Calculated properties

Formula	Space group	Case	Functional	Result	measured
GeSc2Se2Te2	-	two-dimensional crystal	rev-vdW-DF2	mean distance to the nearest neighbour 2.757 Å; height between the outermost atoms 10.56 Å; lattice constant a 3.914 Å; mean distance from the Sc site to its 6 nearest neighbours 2.820 Å	-
orthorhombic AlBN2	Pmmn	-	rev-vdW-DF2	volume 9.5 Å³/atom	-
hexagonal TaNb4P5	P-6m2	-	PET-OMat-S (machine-learned potential)	formation energy -0.98 eV/atom	-
rhombohedral NaNbN2	R-3m	-	r2SCAN	lattice constant a 3.125 Å; lattice constant c 16.85 Å; density 5.031 g/cm³; mean distance to the nearest neighbour 2.204 Å; shortest distance from N to its first shell of neighbours 2.109 Å; longest distance from N to its first shell of neighbours 2.109 Å	a = 3.144, c = 16.942 Å (single crystal, single-crystal diffraction)